Simulation summary

HSE06 run on MnCo2S4 in P-1 (remark: not the ground state) finished: theoretical energy band gap = 0.0 eV
r²SCAN run on GaB3As3Sb in P3m1, trigonal finished: theoretical energy band gap = 0.2 eV
rSCAN run on YRhTe (yttrium rhodium telluride) in F-43m, cubic finished: theoretical energy band gap = 0.6 eV
HSE06+D3(BJ) run on I3BrCl4 in Pm finished: theoretical energy band gap = 2.8 eV
rSCAN run on rock salt strontium sulphide in Fm-3m, cubic, +1.6% [111] uniaxial strain finished: theoretical energy band gap = 2.9 eV [measured: unstrained SrS (Fm-3m): band gap 4.1 eV]
PBEsol run on In6SeS3 in Pm, monoclinic finished: theoretical energy band gap = 0.0 eV
r²SCAN run on Pt4AlGa3Ge4 in P-43m, -1% uniaxial strain along [001] finished: theoretical energy band gap = 0.0 eV
M08-SO run on CdGa4P4Se in R3m, rhombohedral finished: theoretical energy band gap = 4.0 eV
r2SCAN+SOC run on Ti-Cr-Ru-Ir compound TiCrRu5Ir in Amm2, orthorhombic, at 4 GPa finished: theoretical energy band gap = 0.0 eV
ωB97X run on As2S2Se in R-3m, rhombohedral, cell parameters taken from Sb2S2Se finished: theoretical energy band gap = 5.4 eV [measured: unstrained As2S2Se (amorphous): optical gap 1.79 eV (298 K, glass; edge at 15% transmission, 0.178 cm thick (absorption about 8 cm-1), optical transmission)]
GW (G₀W₀@PBEsol) run on LiNbO3-type lithium metatantalate, (10-10)-plane biaxial strain: +1.6% finished: theoretical energy band gap = 5.4 eV [measured: unstrained LiTaO3 (R3c): band gap 4.7 eV]
HSE06 run on TaNbCN in Pmma, orthorhombic finished: theoretical energy band gap = 0.0 eV
HISS+SOC run on Ge3Sn in P-6m2, hexagonal finished: theoretical energy band gap = 0.0 eV
HSE06 run on CsAgTe (cesium silver telluride) in P6_3/mmc, hexagonal finished: theoretical energy band gap = 1.4 eV
HSE06 run on AuO (gold oxide) in I4_1/a, tetragonal finished: theoretical energy band gap = 1.2 eV
WC run on RbAsCl3F in P1, triclinic finished: theoretical energy band gap = 3.6 eV
MS2 run on ZrVAl2 in I4/mmm, on the lattice of TiVAl2 finished: theoretical energy band gap = 0.0 eV
SOGGA run on Rb2TlI3 (rubidium thallium iodide) in Immm, orthorhombic finished: theoretical energy band gap = 3.2 eV
r2SCAN-L run on Pt-Ag-Zn compound PtAg3Zn4 in P4/mmm, tetragonal finished: theoretical energy band gap = 0.0 eV
r2SCAN+D3(BJ) run on CdI2-type silicon(IV) sulfide in P-3m1, trigonal, +0.5% [11-20] uniaxial strain finished: theoretical energy band gap = 1.7 eV
DD-r2SCANH+SOC run on WS3 (tungsten trisulphide) in P4/ncc, tetragonal finished: theoretical energy band gap = 1.6 eV
SCAN+rVV10 run on AgAl4Si in P4/mmm finished: theoretical energy band gap = 0.0 eV
HSE06 run on Co-Cu-Ag-Al compound Co4CuAgAl2 in Cmmm, orthorhombic, (001)-plane biaxial strain: +4.5% finished: theoretical energy band gap = 0.0 eV
rev-vdW-DF2 run on Cs-Na-Bi compound CsNa2Bi in R-3m, rhombohedral finished: theoretical energy band gap = 0.0 eV
r²SCAN run on zircon lutetium vanadate finished: theoretical energy band gap = 3.3 eV [measured: band gap 3.8 eV (single crystal)]
r²SCAN run on Ta-Ni-Al compound TaNiAl in P-6m2, hexagonal, cell parameters taken from TaNiGa finished: theoretical energy band gap = 0.0 eV
LDA run on Sn2GeSi in P-4m2, tetragonal finished: theoretical energy band gap = 0.0 eV
SCAN+rVV10 run on SnPbSe4O12 in P-1, triclinic finished: theoretical energy band gap = 2.5 eV
evGW0@r2SCAN run on NaLiSrSiO4 in I-4, -3% biaxial strain in the (001) plane, other dimensions held finished: theoretical energy band gap = 8.0 eV
DD-r2SCANH run on Ca2TaNO3 in Cmcm, orthorhombic, cell parameters taken from Sr2TaNO3 finished: theoretical energy band gap = 2.5 eV
HSE06 run on K2PtS2 (potassium platinum sulfide) in Cmc2_1, orthorhombic finished: theoretical energy band gap = 2.4 eV
HSE06 run on chalcopyrite zinc tin diarsenide in I-42d, tetragonal finished: theoretical energy band gap = 0.7 eV [measured: band gap 0.73 eV (chalcopyrite, at Γ)]